Ti3WO8 (space group C2/m)
functional: hybrid DFT (HSE06)
largest spin moment on one atom: 1.048 μB

SnCSi2O8 (space group Imm2)
functional: MACE-MPA-0+D3(BJ) (machine-learned potential)
bulk modulus: 127 GPa

AlInCu2Se4 (space group I-4)
functional: DFT-LDA
formation energy: -0.51 eV/atom

Zn2GeSiN4 (space group P21), uniaxial strain ∥ [100]: -2%
functional: MACE-MPA-0 (machine-learned potential)
volume: 11.1 Å³/atom

W3MoS6Se2 (space group Cm)
functional: PET-OMAD-S+D3(BJ) (machine-learned potential)
bulk modulus: 80 GPa

FeBiO2S (space group P4mm)
functional: DFT (PBE)
remark: not the ground state
magnetic moment: 0.98 μB/atom

NiAs-type AlAs
functional: MACE-MPA-0 (machine-learned potential)
volume: 18.6 Å³/atom
measured: AlAs (F-43m): volume 22.67 Å³/atom (diffraction)

Sc5AlN6 (space group C2/m), +3% biaxial strain in the (001) plane
functional: DFT (PBE)
volume: 11.6 Å³/atom